{"formula": "ordered In0.5Ga0.5As0.5Sb0.5", "sg": "P2221, #17", "case": "(110) face, film thickness 8.6 Å", "xc": "PBEsol", "computed bandgap energy [eV]": 0.9}
{"formula": "TiAl5", "sg": "C2/m", "case": "(010) surface, 12.8 Å film", "xc": "HSE06", "computed bandgap energy [eV]": 0.0}
{"formula": "Sc2Ni2Si", "sg": "C2/c, #15", "xc": "HSE06", "computed bandgap energy [eV]": 0.0}
{"formula": "Ca4Zn3In", "sg": "I4/mmm, #139", "case": "(100) face, film thickness 10.4 Å", "xc": "PBEsol", "computed bandgap energy [eV]": 0.0}
{"formula": "potassium tetrachloridoferrate(III)", "sg": "P21/c, #14", "case": "(001) face, film thickness 4.9 Å", "xc": "r2SCAN", "computed bandgap energy [eV]": 2.3}
{"formula": "Cs2Pt3Te4", "sg": "Fmmm, #69", "case": "(110) face, film thickness 9.0 Å", "xc": "HSE06", "computed bandgap energy [eV]": 0.0}
{"formula": "AlGa2N3", "sg": "Cmc21, #36", "case": "(100) face, film thickness 14.2 Å", "xc": "HSE06@PBE", "computed bandgap energy [eV]": 3.6, "measured": "AlGa2N3 (alloy, P63mc): band gap = 4.09 eV (film, photoluminescence peak)"}
{"formula": "FeIr2Pt", "sg": "I-4m2, #119", "xc": "HSE06", "computed bandgap energy [eV]": 0.0}
{"formula": "ordered PtS0.5SeTe0.5", "sg": "P21, #4", "case": "freestanding sheet, 2-layer-thick film", "xc": "HSE06", "computed bandgap energy [eV]": 1.9}
{"formula": "ordered ZrGe0.5Si0.5O4", "sg": "C2, #5", "xc": "PBEsol", "computed bandgap energy [eV]": 4.8}
{"formula": "calcium fluorotitanate", "case": "slab cut parallel to the (001) plane, with a thickness of about 8 Å", "xc": "LDA", "computed bandgap energy [eV]": 4.8}
{"formula": "CsRbPdSe2", "sg": "Imm2, #44", "case": "(010) face, film thickness 7.6 Å", "xc": "r2SCAN", "computed bandgap energy [eV]": 1.3}